At the r2SCAN+rVV10 level, SiAsS (No. 2) (remark: without LO-TO splitting) shows a top optical phonon of 541 cm⁻¹.
At the r2SCAN+rVV10 level, Ni(N2H4)3(NO3)2 (No. 165) (remark: without LO-TO splitting) shows a top optical phonon of 3448 cm⁻¹.
At the r2SCAN+U level, Ti3NbO8 (No. 12) (remark: has imaginary modes; without LO-TO splitting) shows a top optical phonon of 811 cm⁻¹.
According to r2SCAN+U, NiVO4 (No. 8) (remark: has imaginary modes; without LO-TO splitting) has a top optical phonon of 831 cm⁻¹.
At the r²SCAN level, MnP-type cobalt monoarsenide (remark: without LO-TO splitting) shows a top optical phonon of 303 cm⁻¹.
According to r²SCAN, YIn3S6 (No. 11) (remark: without LO-TO splitting) has a top optical phonon of 343 cm⁻¹.
At the r2SCAN+rVV10 level, rock-salt SrSe (Fm-3m) (remark: without LO-TO splitting) shows a top optical phonon of 141 cm⁻¹. As measured, it has a zone-centre TO phonon of 141 cm⁻¹.
At the r2SCAN+rVV10 level, Cu2CrS4 (No. 121) (remark: without LO-TO splitting) shows a top optical phonon of 478 cm⁻¹.
At the r2SCAN+rVV10 level, AuCN (P6mm) (remark: without LO-TO splitting) shows a top optical phonon of 2273 cm⁻¹. Experiment gives AuCN (P6mm) a highest zone-centre phonon of 2236 cm⁻¹ (powder, infrared spectroscopy).
At the r2SCAN+U level, SrCrF4 (No. 140) (remark: without LO-TO splitting) shows a top optical phonon of 475 cm⁻¹.
According to r2SCAN+rVV10, divanadium pentoxide (No. 62) (remark: without LO-TO splitting) has a top optical phonon of 1104 cm⁻¹. In the lab, V2O5 (layered V2O5 (PDF 41-1426), Pmmn) shows a highest zone-centre phonon of 996 cm⁻¹ (powder, operando Raman spectroscopy).
According to r2SCAN+rVV10, GaSeS (P1) (remark: without LO-TO splitting) has a top optical phonon of 399 cm⁻¹.
At the r²SCAN level, lanthanum orthoborate (No. 62) (remark: without LO-TO splitting) shows a top optical phonon of 1377 cm⁻¹.
According to r2SCAN+U, Sr2CoMoO6 (No. 12) (remark: without LO-TO splitting) has a top optical phonon of 804 cm⁻¹.
At the r2SCAN+U+rVV10 level, VN2F4 (P2/m) (remark: has imaginary modes; without LO-TO splitting) shows a top optical phonon of 2414 cm⁻¹.
According to r²SCAN, CaCoOS (No. 186) (remark: without LO-TO splitting) has a top optical phonon of 645 cm⁻¹.